Ta₃NbSe₁₆I₂ (space group #22) by MACE-MPA-0 (machine-learned potential) => volume 29 Å³ per atom
CdHg3Te4 (space group P-43m) by MACE-MPA-0 (machine-learned potential) => volume 37 Å³ per atom
hafnium orthosilicate (HfSiO₄) (space group #13) by PET-OMat-S (machine-learned potential) => volume 11 Å³ per atom [expt.: HfSiO4 (I41/amd): volume = 10.73 Å³/atom (diffraction)]
ScInO₃ (space group #12) by MACE-MPA-0 (machine-learned potential) => volume 13 Å³ per atom
LaCd4 (space group Fmmm) by r²SCAN+D3(BJ) => volume 25 Å³ per atom
CdGa2S4 (space group C2) by PBEsol => volume 22 Å³ per atom [expt.: CdGa2S4 (I-4): volume = 22.37 Å³/atom (diffraction)]
SrAlGeH (space group #156) by LDA => volume 18 Å³ per atom
CsPbBrCl₂ (space group #123) by PBE => volume 39 Å³ per atom